First-principles data

BaZnMnSe₃ [Cmcm] was studied in r²SCAN+rVV10, where its bulk-to-shear modulus ratio equals 1.97, its longitudinal acoustic velocity equals 3.77 km s⁻¹, its speed of sound (transverse waves) equals 2.08 km s⁻¹, its mean sound speed equals 2.32 km s⁻¹, its Debye temperature equals 237 K and its theoretical minimum κ_L equals 0.52 W/m-K.
The 193Ir Mössbauer spectrum of Y2Ru2Ir3B4 [Fmmm] was studied in r²SCAN, where its mean IS (vs. metallic Ir) equals 0.89 mm/s.
Within r²SCAN, Co₂As [P6̄2m] is found to have an atomic volume of 12 Å³/atom. In the lab, it shows a volume of 12.40 Å³/atom (diffraction).
Within r²SCAN, NiGe [C2/m] is found to have a closest Ni–Ge contact distance of 2.37 angstrom.
Within r²SCAN, Ca₃Pt₈In [R3m] is found to have a mean Bader atomic volume of calcium of 12.6 Å^3, a mean Bader atomic volume of platinum of 20.6 Å^3 and a mean Bader atomic volume of indium of 18.6 Å^3.
Cs [I4₁/amd] was studied in r²SCAN, where its nearest-neighbour Cs–Cs distance equals 5.16 angstrom.
Ti₃Al₇ [C2/m] was studied in r²SCAN, where its C11 equals 233 GPa, its C12 equals 65.1 GPa, its C13 equals 46.3 GPa, its C22 equals 214 GPa, its C23 equals 74.5 GPa and its C33 equals 234 GPa.
ScAgGe [P-6m2] was studied in r²SCAN, where its L* equals 77, its a* equals 0.00, its b* (CIELAB color) equals 0.00 and its CIELAB chroma equals 1.
Within r²SCAN, Ca₂Rh₃Bi₄ [Fmmm] is found to have an atomic volume of 24 Å³/atom.
Within r²SCAN, Sc₃ZrTi₂N₆ [C2/m] is found to have a magnitude of the Ti quadrupole coupling constant of 3.44 MHz and a maximum titanium nuclear quadrupole resonance (NQR) frequency of 0.735 MHz.
BaNi₂P₃ [Cmcm] was studied in r²SCAN, where its imaginary part of the dielectric constant due to interband transitions at 3 eV equals 6.0 and its imaginary part of the dielectric constant due to interband transitions at 5 eV equals 6.5.
Rb3NaU2Te6 [C2/m] was studied in r²SCAN+rVV10, where its formation energy equals -1.2 eV per atom.